orthorhombic In₈AuPd (No. 21) by GGA-PBEsol → N(E) within ~0.4 eV of EF 0.465 states/eV per atom
monoclinic Bi₃SbSe₃Te₃ (No. 6) by PET-MAD-S 1.6+D3(BJ) (machine-learned potential) → bulk modulus 32 GPa
tetragonal Pt₃Ti₃Ge₂Si (No. 119) by PET-OMat-S+D3(BJ) (machine-learned potential) (remark: without LO-TO splitting) → highest-frequency Γ mode without LO–TO splitting 344 cm^-1
MoTi, film, in (010) orientation,, approx. thickness: 9 Å, orientation: {110} (parent cubic basis) by r2SCAN meta-GGA → N(E) within ~0.2 eV of EF 1.063 states/eV per atom
HfPtSe2Te2 (Pm) by PBE+D3(BJ) → N(E) within ~0.2 eV of EF 0.163 states/eV per atom
trigonal Mo₂WNbS₈ (No. 156), neutral S vacancy defect (site 4 of 8), simulation box of 36 atoms by rev-vdW-DF2 → N(E) within ~0.4 eV of EF 0.210 states/eV per atom
orthorhombic WNb (No. 65), (100)-oriented surface, film thickness 4.8 Å by PET-MAD-S 1.6 (machine-learned potential) → surface energy σ 3.38 J m-2
monoclinic SnGeSb₂Te₅ (No. 8), (010)-oriented surface, film thickness 12.4 Å by r2SCAN meta-GGA → surface energy σ 0.13 J m-2
orthorhombic Al₂Zr₃Hf₃N₂ (No. 38), neutral Hf on the Zr site (14-fold site), relative to the pure elements, supercell of 30 atoms by GGA-PBE (remark: doubtful: it includes the strain energy of another functional's geometry) → formation energy E_f 0.06 eV
rhombohedral PdCo (No. 166) by MACE-MPA-0 (machine-learned potential) → E_form 0.10 eV/atom
rhombohedral Sn₄C₃Ge (No. 160) by r2SCAN meta-GGA (remark: doubtful: it includes the strain energy of another functional's geometry) → E_form 0.74 eV/atom
Th4AsP3 (Im-3m) by GGA-PBEsol → longitudinal wave velocity of the polycrystalline aggregate 4.174 km s⁻¹, polycrystalline transverse sound velocity 2.207 km s⁻¹, Debye characteristic temperature from elastic data 261.9 K
orthorhombic NaNO₂ (sodium nitrite) (No. 44), (010)-oriented surface, film thickness 5.4 Å by PBE0@PBE → electron affinity 2.78 eV
Co₃Ti, film, in (111) orientation,, thickness of about 8 Å, with substitution of the outermost Co by Pt by GGA-PBEsol → N(E) within ~0.2 eV of EF 0.890 states/eV per atom, spin polarization near EF -42.61 %, maximum atom-resolved spin moment 1.065 μB
cubic ZrSiO₄ (zirconium silicate) (No. 216), (110)-oriented surface, film thickness 11.7 Å by HSE06@PBE → calculated minimum direct band gap 2.976 eV
Mg2SnSiN4 (Pc) by GLLB-SC → electron band mass 0.31 m_0
tetragonal WS₃ (tungsten trisulfide) (No. 130), 2D slab, 1-layer slab by r²SCAN+D3(BJ) (remark: doubtful) → E_form -0.36 eV/atom
monoclinic NiPtGe₂ (No. 11), (010)-oriented surface, film thickness 5.5 Å by DFT-LDA → N(E) within ~0.2 eV of EF 0.561 states/eV per atom
hexagonal AlTi₄C₂As (No. 187) by r2SCAN meta-GGA → a 3.125 Å, c-axis length 12.88 Å
Sb2Se2Te (R-3m), sheet, 1 layer by PBE+D3(BJ) → E_form -0.12 eV/atom
NbW2Mo2 (Fmmm), (010) surface, 9.0 Å film by GGA-PBE → total density of states (TDOS) at EF 0.777 states/eV per atom
Sc2Ge2S5 (P-3m1), sheet, 1 layer by DFT-LDA → ionisation energy 6.29 eV
zinc-blende ZnS, (110)-oriented surface, film thickness 7.7 Å by r2SCAN meta-GGA → electron affinity 3.33 eV [measured: electron affinity = 3.8 eV ((110) face, photoemission ionisation energy minus band gap)]
Ce₂NAs, film, in (11-20) orientation,, ~8 Å thick, indexed on the ordered crystal's axes, outermost Ce replaced by Y by GGA-PBEsol → maximum atom-resolved spin moment 0.458 μB
trigonal Hg₃SeTe₂ (No. 156), As-for-Se substitution, on 1 of 4 sublattice sites by rev-vdW-DF2 (remark: doubtful: it includes the strain energy of another functional's geometry) → substitution energy E_sub 0.96 eV
orthorhombic PdK₂BrCl₃ (No. 38) by PET-MAD-S 1.6 (machine-learned potential) → V/N 30.2 Å^3/atom
rhombohedral B₆P (boron subphosphide) (No. 166), (0001)-oriented surface, film thickness 7.9 Å by SCAN (remark: doubtful: it includes the strain energy of another functional's geometry) → surface energy σ 3.10 J m-2
hexagonal TaTiSi₂ (No. 187), (11-20)-oriented surface, film thickness 8.7 Å by GGA-PBE (remark: doubtful: it includes the strain energy of another functional's geometry) → surface energy σ 1.99 J m-2
monoclinic NbTaCr₂Se₈ (No. 6) by DFT-LDA → N(E) within ~0.4 eV of EF 0.473 states/eV per atom, spin polarization near EF 12.98 %, maximum atom-resolved spin moment 2.312 μB
3R-copper indium oxide, neutral In on the Cu site, relative to the pure elements, supercell of 28 atoms by AM05 (remark: doubtful: it includes the strain energy of another functional's geometry) → formation energy E_f -0.20 eV
W (tungsten) by GGA-PBE → N(E) within ~0.2 eV of EF 0.457 states/eV per atom, mean Fermi velocity ⟨vF⟩ 8.229 10⁵ m/s
α-cesium bifluoride by CHGNet 0.3.0 (machine-learned potential) → V/N 19.3 Å^3/atom